Simulation summary

PBEsol+DMFT predicts that PdFeZr4P2 [Pm] has a computed band gap E_g of 0.00 eV.

DFT-r2SCAN predicts that GaMo2C MAX phase has an atomic volume of 13.3 Å³ per atom.

DFT-PBEsol predicts that Sn4Pt [Ccce] ([100] axis strained uniaxially by +0.5%) has a mean density of states in a window of roughly ±0.2 eV centred on E_F of 0.314 states/eV per atom, a strain energy per atom of 0.205 meV per atom and a σ_uniaxial (tensile > 0) of 0.587 GPa.

rVV10 predicts that 1T-silicon ditelluride [P-3m1] ([11-20] axis strained uniaxially by +1.5%) has a mean density of states in a window of roughly ±0.2 eV centred on E_F of 0.524 states/eV per atom, an average Fermi velocity of 4.854 10⁵ m/s, a strain energy per atom of 0.791 meV per atom and a σ_uniaxial (tensile > 0) of 0.551 GPa.

DFT-r2SCAN gives LaFeIrGa2 [I-4m2] a crystallographic density D_x of 9.373 g/cm^3, a nearest-neighbor distance averaged over all atoms of 2.635 Å, a lattice parameter along the a axis of 4.094 Å, a unit cell dimension c of 11.13 Å and a Ga-site bond length averaged over the 4 nearest neighbours of 2.495 Å.

MGGAC predicts that ScInSe3 [P21/m] has an orientationally averaged effective hole mass (harmonic average) of 0.577 mₑ.

DFT-PBEsol gives GaAlMn2 [P4/mmm] (constrained to the Mn2CuGa lattice) a nearest-neighbor distance averaged over all atoms of 2.584 Å and an Al-site bond length averaged over the 12 nearest neighbours of 2.598 Å.

DFT-r2SCAN gives In3CuPt2La3 [P-62m] (applied [0001]–[1-100] shear of +4.5%) a mean density of states in a window of roughly ±0.2 eV centred on E_F of 0.571 states/eV per atom, a strain energy per atom of 7.029 meV per atom and a tangential stress of 2.116 GPa.

DFT-PBEsol gives TiHf2SiO8 [P2/m] (at 3 GPa) (remark: doubtful) a CBM effective mass of 1.21 mₑ.

TM predicts that Ga3ZnIr4Ca2 [P-4m2] (remark: doubtful: the cell isn't fully relaxed) has a mean density of states in a window of roughly ±0.2 eV centred on E_F of 0.349 states/eV per atom.

DFT-HSE06 gives YIrGe2 [Cmcm] (at 3 GPa) a mean density of states in a window of roughly ±0.2 eV centred on E_F of 0.338 states/eV per atom.

HSE12 predicts that ZnFe2W [P4/mmm] has a mean density of states in a window of roughly ±0.2 eV centred on E_F of 0.449 states/eV per atom, a spin polarisation in the vicinity of the Fermi level of -34.37 % and a highest spin moment of any atom of 3.272 μ_B.

DFT-r2SCAN predicts that Lu2C2N4O [C2/c] has an atomic volume of 11.3 Å³ per atom.

DFT-HSE06 predicts that triiron boride [I-42m] ((100) biaxial strain, ε = -1.2%) has a mean density of states in a window of roughly ±0.4 eV centred on E_F of 0.310 states/eV per atom, a spin polarisation in the vicinity of the Fermi level of -38.46 % and a highest spin moment of any atom of 3.050 μ_B.

PET-OMat-S (machine-learned potential) predicts that Au7AgCoSn3 [Imm2] (remark: without LO-TO splitting) has a highest phonon wavenumber at q = 0 (without LO–TO splitting) of 144 cm-1.

DFT-HSE06 predicts that RhAuO2 [R-3m] (applied [1-100]–[0001] shear of +5.4%) has a computed band gap E_g of 1.69 eV.

BEEF-vdW gives Mn2FeAl3 [P4/mmm] a mean density of states in a window of roughly ±0.4 eV centred on E_F of 0.822 states/eV per atom and a highest spin moment of any atom of 2.106 μ_B.

DFT-PBEsol predicts that Ag2ZnSiSSe3 [Cm] has a Zn-site bond length averaged over the 4 nearest neighbours of 2.447 Å.

DFT-r2SCAN gives BiGaPt2Hf2 [Cm] an atomic volume of 21.0 Å³ per atom.

DFT-r2SCAN predicts that PtPd4Mn [C2/m] ((001) biaxial strain, ε = +1%) has a mean density of states in a window of roughly ±0.4 eV centred on E_F of 0.976 states/eV per atom and a highest spin moment of any atom of 4.149 μ_B.

DFT-HSE06 predicts that NiLaO3 [R-3c] ((0001) biaxial strain, ε = +3%) has a computed band gap E_g of 0.00 eV. When unstrained NiLaO3 (R-3c) is measured, the band gap is 0 eV (a metal, no gap).

rMS-RPBEl predicts that YPt2Pb [P63/mmc] has a computed band gap E_g of 0.00 eV.

HSE06+BSE predicts that zincblende magnesium selenide [F-43m] ((001) biaxial strain, ε = +1.5%) has an optical transition energy (median) of 5.260 eV.

DFT-r2SCAN predicts that Cu2CoLa6Ba3 [P-31m] (P-31m ordered phase, 67% dissimilar pairs) has a lattice parameter along the a axis of 7.405 Å, a unit cell dimension c of 9.856 Å, a crystallographic density D_x of 5.079 g/cm^3 and a nearest-neighbor distance averaged over all atoms of 3.159 Å.